Simulation summary

crystal & space group & case & theory & remark & result & measured \\
\hline
Bi2O3 & P-421c & - & PET-OMat-S+D3(BJ) (machine-learned potential) & - & elastic modulus C44 30.01 GPa; Poisson's ratio ν_H in the Hill approximation 0.099; polycrystalline longitudinal elastic wave velocity v_l 2.789 km/s; speed of sound (shear waves, polycrystal) 1.860 km/s; Debye temperature (elastic) 236.0 K & Bi2O3 (α, P21/c): Debye temperature = 316 K \\
Rb2NaZnF6 & No. 225 & - & PET-MAD-S 1.6 (machine-learned potential) & without LO-TO splitting & highest optical phonon frequency at Γ 457 cm^-1 & - \\
RuCo6Ni & No. 123 & - & r2SCAN & - & heat of formation 0.05 eV/atom & - \\
B1 titanium(IV) carbide & - & uniaxial strain ε = +0.5% along [110] & GFN1-xTB (tight binding) & - & V/N 9.8 A^3/atom & unstrained TiC (Fm-3m): volume = 10.13 Å³/atom (diffraction) \\
HfCoGe & No. 62 & under biaxial strain of +2.4% in the (001) plane & PBEsol+DMFT & - & maximum long-time d-shell magnetic moment in the paramagnetic phase 0.243 μB; largest equal-time local magnetic moment of any d shell 1.425 μB; ratio of the quasiparticle effective mass to the band mass 1.322 & - \\
Sr3Cr2O8 & R-3m & - & r2SCAN & doubtful: the average over energy may be far from the value at the Fermi level itself, and can even change the other way & density of states within about 0.4 eV of the Fermi energy 0.381 states/eV per atom & - \\
Os2Au5Si & Pbam & - & HSE06 & doubtful: it includes the strain energy of another functional's geometry & heat of formation 0.37 eV/atom & - \\
Mg6S3Se2Te & No. 160 & - & r2SCAN & - & volumetric mass density 2.871 g/cm^3; average distance from each atom to its closest neighbor 2.503 angstrom; cell parameter a 4.159 angstrom; c lattice constant 61.13 angstrom; average distance from the Mg site to its 4 nearest neighbors 2.551 angstrom & - \\
Pb3WO6 & No. 225 & under 3 GPa & CHGNet 0.3.0 (machine-learned potential) & - & V/N 15.7 A^3/atom & - \\
TlPtPO6 & No. 149 & keeping the TlPtAsO6 lattice & HSE06 & - & theoretical band gap 1.33 eV & - \\
ordered Ge2.5Si0.5C2 & No. 44 & under 9 GPa & BLYP & - & density of states within about 0.2 eV of the Fermi energy 0.189 states/eV per atom & - \\
Au3Cu & No. 139 & - & SevenNet-0 (machine-learned potential) & - & elastic modulus C11 147.3 GPa; elastic modulus C12 148.3 GPa; elastic modulus C13 132.3 GPa; elastic modulus C33 159.7 GPa; elastic modulus C44 15.23 GPa & - \\
double perovskite NaBa2O6I & - & - & BEEF-vdW & - & electron band mass 0.52 m₀ & - \\
Fe2AlB2 & Cmmm & +3.6% shear strain between [100] and [001] & r2SCAN & - & density of states within about 0.2 eV of the Fermi energy 0.142 states/eV per atom; spin polarization around the Fermi energy 64.20 %; largest local magnetic moment (spin contribution) 1.602 μB & unstrained Fe2AlB2 (Cmmm): ordered moment = 1.22 μB (for Fe, 5 K, SQUID saturation magnetization per Fe atom) \\
Fe3In2B2 & Cmmm & spins alternating (100) planes & PBEsol & - & volumetric mass density 8.494 g/cm^3; average distance from each atom to its closest neighbor 2.230 angstrom & - \\
WCo3Ni4 & No. 139 & - & MACE-MPA-0 (machine-learned potential) & without LO-TO splitting & highest optical phonon frequency at Γ 238 cm^-1 & - \\
BaCaTi2O6 & Pmm2 & -2.4% biaxial strain in the (100) plane & HSE06 & - & theoretical smallest valence-to-conduction band gap at the same k-point 3.566 eV & - \\
Fe2Pd8Ir & No. 12 & - & PBEsol & - & density of states within about 0.4 eV of the Fermi energy 1.083 states/eV per atom; spin polarization around the Fermi energy -17.71 %; largest local magnetic moment (spin contribution) 3.164 μB & - \\
Pt2AuAl & No. 123 & - & LDA & - & density of states within about 0.2 eV of the Fermi energy 0.253 states/eV per atom & - \\
CsK2MnO4 & No. 121 & - & PBEsol & - & heat of formation -1.74 eV/atom & - \\
Mg5RhAg & No. 123 & - & PBEsol & - & density of states within about 0.2 eV of the Fermi energy 0.426 states/eV per atom; VRH shear modulus G 25.42 GPa; polycrystalline Young's modulus (Hill) 66.80 GPa; elastic modulus C11 101.7 GPa; elastic modulus C12 29.12 GPa; elastic modulus C13 50.80 GPa & - \\
Mg2AlSi2 & No. 71 & uniaxial strain ε = +1.6% along [010] & r2SCAN+D3(BJ) & - & density of states within about 0.2 eV of the Fermi energy 0.320 states/eV per atom; strain energy 2.641 meV per atom; σ (uniaxial, tension positive) 2.625 GPa & - \\
Ag3Cu2NiSn2 & No. 160 & under 8 GPa & r2SCAN & - & density of states within about 0.2 eV of the Fermi energy 0.296 states/eV per atom & - \\
LT-TiPtGe & - & uniaxial strain ε = -0.75% along [110] & rSCAN & - & hole conductivity effective mass (directional harmonic mean) 0.649 m₀; strain energy 0.629 meV per atom; σ (uniaxial, tension positive) -1.366 GPa & - \\